Computed values

Within r2SCAN+D3(BJ), H1 Nb1 S1 Se1 in R3m, #160 (-4.5% [11-20] uniaxial strain, lateral dimensions fixed) is found to have a harmonic mean of the directional hole effective masses of 0.723 m_0, an energy difference ΔE with respect to the unstrained lattice of 25.22 meV atom⁻¹ and a stress along the uniaxial loading direction (positive for tension) of -12.05 GPa.
Within r2SCAN meta-GGA, Au2 Ba1 F2 S2 Sr1 in P4mm, #99 is found to have an a-axis length of 4.166 Å, a lattice constant c of 9.113 Å, a ρ of 7.572 g/cm³ and a mean NN distance of 2.604 Å.
gadolinium orthotantalate in P2/c, #13 was studied in r2SCAN meta-GGA, where its magnetic moment equals 1.17 μB/atom. When GdTaO4 (C2/c) is measured, the saturation moment per atom is 1.147 μB (powder, saturating magnetisation at 2 K and 9 T).
Within DFT-LDA, V7Rh in I4/mmm (-1% biaxial strain in the (001) plane) is found to have a calculated band gap of 0.00 eV.
Cr6SnSi in P-3 was studied in TPSS, where its N(E) within ~0.4 eV of EF equals 0.832 states/eV per atom.
As2 F2 O6 Zr1 in P-3m1, #164 (+2.4% [0001] uniaxial strain) was studied in HSE06+D3, where its volume per atom equals 15.8 Å³/atom.
A15 Mo3Pt in Pm-3n, #223 (under 10 GPa) was studied in PET-MAD-S 1.6 (machine-learned potential), where its volume per atom equals 14.8 Å³/atom. As measured, Mo3Pt (Pm-3n) at ambient pressure has a volume of 15.50 Å³/atom (diffraction).
Co1 Ru4 V5 in P4/mmm, #123 was studied in PET-OMat-S (machine-learned potential), where its formation enthalpy equals -0.20 eV/atom.
Cd3 Pb2 S1 Se3 Te1 in Cm, #8 was studied in PET-OMat-S (machine-learned potential) (remark: without LO-TO splitting), where its top zone-centre optical mode equals 252 cm⁻¹.
Al4 Co5 Ni1 Ti2 in I4/mmm, #139 (+1.5% [001] uniaxial strain, lateral dimensions fixed) was studied in SevenNet-0 (machine-learned potential), where its energy difference ΔE with respect to the unstrained lattice equals 1.826 meV atom⁻¹ and its stress along the uniaxial loading direction (positive for tension) equals 3.084 GPa.
Within GW (G0W0 from HSE06), InAl3NAs3 in Pmm2 is found to have a calculated band gap of 1.29 eV.
Within MACE-MPA-0 (machine-learned potential), hcp Cu in P63/mmc (+4.5% biaxial strain in the (0001) plane, other dimensions held) (remark: without LO-TO splitting) is found to have a top zone-centre optical mode of 207 cm⁻¹.
Within GGA-PBEsol, A-gadolinium(III) oxide (under biaxial strain of -1.6% in the (11-20) plane) (remark: doubtful) is found to have a harmonic mean of the directional hole effective masses of 1.015 m_0.
S5 Sn3 Te1 in P31m, #157 was studied in HSE03, where its calculated minimum direct band gap equals 1.680 eV.
tetragonal molybdenum monoboride (+2% [001] uniaxial strain) was studied in GGA-PBEsol, where its calculated band gap equals 0.00 eV. When unstrained MoB (α, I41/amd) is measured, the band gap is 0 eV (metallic, no gap).
Al1 Co1 Cu1 Ru1 in P4mm, #99 was studied in GGA-PBEsol, where its a-axis length equals 2.914 Å, its lattice constant c equals 5.678 Å, its ρ equals 8.629 g/cm³, its mean NN distance equals 2.475 Å, its shortest bond length from Cu to its first coordination sphere equals 2.445 Å and its maximum first-shell Cu–neighbour separation r_max equals 3.004 Å.
Within r2SCAN+D3(BJ), PF3 in Ama2 (-1.5% biaxial strain in the (100) plane) is found to have a volume per atom of 15.9 Å³/atom.
Within GGA-PBEsol, Co4 La3 Lu1 Sn2 in Amm2, #38 (under 3 GPa) is found to have a volume per atom of 19.5 Å³/atom.
Ca1 Lu1 Mg6 in P-6m2, #187 was studied in HSE06 hybrid DFT, where its N(E) within ~0.2 eV of EF equals 0.623 states/eV per atom.
Within MACE-MPA-0 (machine-learned potential), indium metal in R-3m, #166 is found to have a volume per atom of 35.2 Å³/atom. Experiment gives In (I4/mmm) a volume of 26.14 Å³/atom (diffraction).
Within MACE-MPA-0 (machine-learned potential), Al1 Pd12 Ti1 V2 in I4/mmm, #139 is found to have a G_Hill of 82.42 GPa, an E_Hill of 213.8 GPa, a C11 of 305.2 GPa, a C12 of 85.48 GPa, a C13 of 136.2 GPa and a C33 of 253.1 GPa.
Within r2SCAN-L, As1 Ga3 In1 Sb3 in P3m1, #156 (same cell size and shape as InGa3PSb3) is found to have a calculated band gap of 0.00 eV.
As2 N1 Ni2 Sr2 in C2/m, #12 (+1% [001] uniaxial strain) was studied in SevenNet-l3i5 (machine-learned potential), where its energy difference ΔE with respect to the unstrained lattice equals 0.324 meV atom⁻¹ and its stress along the uniaxial loading direction (positive for tension) equals 0.523 GPa.
BaCdBiCl in P4/nmm was studied in SevenNet-l3i5 (machine-learned potential), where its volume per atom equals 31.9 Å³/atom.
Within MACE-MPA-0 (machine-learned potential), Ga2 In1 N5 Y2 in I4mm, #107 is found to have a volume per atom of 12.9 Å³/atom.
N2 Nb1 Ta1 in Pm, #6 (ordered Pm structure with 42% unlike-atom pairs) was studied in r2SCAN meta-GGA, where its ρ equals 10.95 g/cm³, its mean NN distance equals 2.080 Å, its a-axis length equals 9.035 Å, its b-axis lattice constant equals 2.913 Å, its lattice constant c equals 10.44 Å and its conventional unit cell angle β equals 90.01 degrees.
Ge1 O4 Si1 in P-421m, #113 (under biaxial strain of +1.6% in the (100) plane) was studied in rigid-ion Morse (force field), where its energy difference ΔE with respect to the unstrained lattice equals 7.984 meV atom⁻¹ and its average in-plane stress (σxx + σyy)/2 (tensile > 0) equals 8.800 GPa.
Within sX-LDA, VPt3Se6Te2 in P3m1 is found to have a calculated band gap of 0.00 eV.
Within PBEsol+D3(BJ), C1 P2 Si1 in Pmn21, #31 is found to have a N(E) within ~0.2 eV of EF of 0.081 states/eV per atom.
Within r2SCAN+rVV10, Ca1 H2 O2 in P-3m1, #164 is found to have a volume per atom of 10.5 Å³/atom. When Ca1 H2 O2 (P-3m1) is measured, the volume is 10.96 Å³/atom (298 K, diffraction).
Within PET-OMat-S (machine-learned potential), Ir1 Mo1 Nb1 Ru1 in F-43m, #216 is found to have a volume per atom of 15.6 Å³/atom.
Within PET-OMAD-S (machine-learned potential), Ge2 S2 Sn1 Te1 in P-3m1, #164 is found to have a formation enthalpy of -0.26 eV/atom.